Computed values

Task: estimate the LDA result for molybdenum-site vanadium (site 1 of 3) in NbMo₃S₈ (space group Pmm2) (1 out of 6) (remark: doubtful).
Answer: density of states within about 0.4 eV of the Fermi level 0.356 states/eV per atom

Q: What does PET-OMat-S (machine-learned potential) give for MnFe₂Co (space group P4mm)?
A: The shear modulus (Hill average) is 90.31 GPa, the Young's modulus (Hill average) is 220.5 GPa, the elastic constant C11 is 214.8 GPa, the elastic constant C12 is 90.39 GPa, the elastic constant C13 is 89.33 GPa and the elastic constant C33 is 216.2 GPa.

Task: estimate the GGA-PBE result for a (101̄0) slab of Al₆As₅P (space group P31m) (6.0 Å thin film).
Answer: calculated band gap 1.0 eV

Q: What does r2SCAN+rVV10 give for the neutral point defect Al_V (5-fold site) in AlVC₂ (space group P3m1) (32-atom cell, chemical potentials of the pure elements) (remark: doubtful: it includes the strain energy of another functional's geometry)?
A: The defect formation energy is 0.9 eV.

Q: What does rSCAN give for a sheet of NbMoSe4?
A: The density of states within about 0.4 eV of the Fermi level is 0.526 states/eV per atom.

Q: What does PET-OMat-S (machine-learned potential) give for zinc-blende scandium nitride (space group F4̄3m)?
A: The volume is 15 Å³ per atom.
When ScN (Fm-3m) is measured, the volume is 11.46 Å³/atom (diffraction).

Task: estimate the GGA-PBEsol result for rhombohedral alite (tricalcium silicate).
Answer: lattice constant a 7.094 Å and lattice constant c 25.07 Å
In experiments on it, a = 7, c = 25 Å (diffraction).

Task: estimate the HSE06@PBE result for a (110)-cut slab of strontium fluoride (around 8 Å in thickness).
Answer: ionization potential 8.4 eV

Task: estimate the LDA result for Zr substituting for Ti in β-TiCl3 (space group P63/mcm) (25% Zr) (remark: doubtful).
Answer: density of states within about 0.4 eV of the Fermi level 0.435 states/eV per atom

Task: estimate the PET-OMat-S (machine-learned potential) result for TaV₂Mn₃Sn₂ (space group Amm2).
Answer: shear modulus (Hill average) 56.00 GPa, Young's modulus (Hill average) 141.4 GPa, highest zone-centre vibration of the computed cell 275.0 cm⁻¹, energy of mixing from V3Mn3Sn2 and Ta3Mn3Sn2 in the P-6m2 structure 1.722 meV/atom, Poisson's ratio (Hill average) 0.262 and longitudinal speed of sound in a polycrystal 4.360 km/s

Q: What does GGA-PBE give for the (110) surface of ReTe2 (space group Pa-3) (4.6 Å film)?
A: The work function is 4.4 eV.

Task: estimate the GGA-PBE result for a (100) slab of PdNiSi₂ (space group Pmn2₁) (5.1 Å thin film).
Answer: mean distance to the nearest neighbour 2.301 Å, distance between the film's outermost nuclei 3.433 Å and shortest distance between two atoms 2.247 Å

Q: What does GGA-PBEsol give for a (101) slab of cupric oxide (space group P4₂/mmc) (15.1 Å thin film)?
A: The density of states within about 0.2 eV of the Fermi level is 0.577 states/eV per atom.

Q: What does GGA-PBE give for Ga3PO7 (space group R3m)?
A: The lattice constant a is 8.013 Å and the lattice constant c is 6.825 Å.
In the lab, Ga3PO7 (R3m) shows a = 7.897, c = 6.757 Å (single crystal, 293 K, single-crystal X-ray diffraction).

Q: What does r²SCAN give for a neutral Ni-on-Ir antisite in Ni3IrGe2Si2 (space group I4mm) (32-atom cell, from the pure elements) (remark: doubtful: it includes the strain energy of another functional's geometry)?
A: The defect formation energy is 0.5 eV.

Task: estimate the BLYP result for a nanosheet of indium(I) chloride.
Answer: ionization potential 5.2 eV